Calculated properties

Formula; Space group; System; Functional; Remark; Result; experiment
ordered Cd₀.₈Hg₀.₂Te; I4̄, No. 82; (001) plane strained biaxially by -1%; Stillinger-Weber (force field); -; volume 33.6 Å³ per atom; -
ordered W₀.₇₅Mo₀.₂₅O₃; Amm2, No. 38; uniaxial strain ∥ [100]: -3%; PBE; doubtful: it includes the strain energy of another functional's geometry; energy relative to the unstrained cell 11.32 meV/atom; -
Al₃Ga₂YN₆; Cm, No. 8; -; HSE06+D3(BJ)-ATM; -; computed band gap 3.69 eV; -
Rb₃Ge₃Br₂ClI₆; Cm, No. 8; (001) plane strained biaxially by -1.5%; HSE06@PBE; -; computed band gap 1.00 eV; -
Rb2Y2S3O; Pm; -; r2SCAN; -; volume 25.3 Å³ per atom; -
ZrSi₃O₈; P3m1, No. 156; -; MACE-MPA-0 (machine-learned potential); -; volume 20.3 Å³ per atom; -
Hf₂SrBaO₆; P4/mmm, No. 123; -; r2SCAN; doubtful: it includes the strain energy of another functional's geometry; energy of formation -3.73 eV per atom; -
ordered GeS₁.₇₅Se₀.₂₅; P3m1, No. 156; (0001) plane strained biaxially by +1%; PBE+D3(BJ); -; "energy relative to the unstrained cell 1.862 meV/atom; mean in-plane stress, positive in tension 1.476 GPa"; -
Ca₆As₂Cl₃Br₃; P4mm, No. 99; -; PBEsol; -; "energy relative to the P-4m2 order 0.108 meV/atom; hole mass (harmonic mean over directions) 0.364 m_e"; -
VTlP₂Br₂; P6̄m2, No. 187; -; vdW-DF2; -; computed band gap 0.00 eV; -
A15 V₃As; Pm3̄n, No. 223; -; B3LYP; -; computed band gap 0.00 eV; band gap 0 eV (A15, a metal, no gap)
Sc2AlAs3; P-6m2; -; r2SCAN; -; density of states within about 0.2 eV of the Fermi level 0.163 states/eV per atom; -
SnNbS₃Se; P3m1, No. 156; -; LDA (VWN); -; density of states within about 0.2 eV of the Fermi level 0.531 states/eV per atom; -
Cr₂CuS₄; Fd3̄m, No. 227; at 5 gigapascals; r2SCAN; -; net moment 0.73 μB per atom; Cr2CuS4 (spinel, Fd-3m) at ambient pressure: saturation moment per atom 0.657 μB (4.5 K)
Ag2CoAl; P4/mmm; -; rev-vdW-DF2; -; volume 14.9 Å³ per atom; -
HfSc₂SrO₆; R32, No. 155; -; WC; doubtful: it includes the strain energy of another functional's geometry; energy of formation -3.51 eV per atom; -
h-BN; P6₃/mmc, No. 194; [112̄0], [11̄00] shear strain component = +1.12%; GFN1-xTB (tight binding); -; mean electron mass 0.71 electron masses; -
BiPb; C2/m, No. 12; uniaxial strain ∥ [100]: +1%; PET-OMAD-S (machine-learned potential); doubtful: it relaxed to a cell whose proportions differ from the given one's by over 8%; "energy relative to the unstrained cell 0.253 meV/atom; uniaxial stress, positive in tension 0.245 GPa"; -
MgCdZn2S4; Amm2; -; PET-OMat-S (machine-learned potential); without LO-TO splitting; top optical phonon 331 cm⁻¹; -
InTi₂N; P6₃/mmc, No. 194; at 6 gigapascals; PBEsol; -; "lattice constant a 3.014 Å; lattice constant c 13.75 Å; density 6.894 g/cm³; mean distance to the nearest neighbour 2.274 Å; shortest distance from N to its first shell of neighbours 2.062 Å; longest distance from N to its first shell of neighbours 2.062 Å"; InTi2N (hexagonal, P63/mmc) at ambient pressure: a = 3.07, c = 13.97 Å, density 6.54 g/cm³ (X-ray density)
ZnCd₂S₂Se; P3m1, No. 156; (0001) plane strained biaxially by +2.25%; PBEsol; -; "hole mass (harmonic mean over directions) 0.294 m_e; energy relative to the unstrained cell 6.502 meV/atom; mean in-plane stress, positive in tension 2.067 GPa"; -
SnAg; R3̄m, No. 166; -; r2SCAN; -; energy of formation 0.13 eV per atom; -
MnS₂; Pnnm, No. 58; -; PET-OMat-S (machine-learned potential); "not the ground state; doubtful: it includes the strain energy of another functional's geometry"; energy of formation -0.53 eV per atom; MnS2 (Pa-3): formation enthalpy -210 kJ/mol (298 K, thermochemical tables)
TaSiC2; P3m1; at 1.5 GPa; PBEsol; -; density of states within about 0.4 eV of the Fermi level 0.305 states/eV per atom; -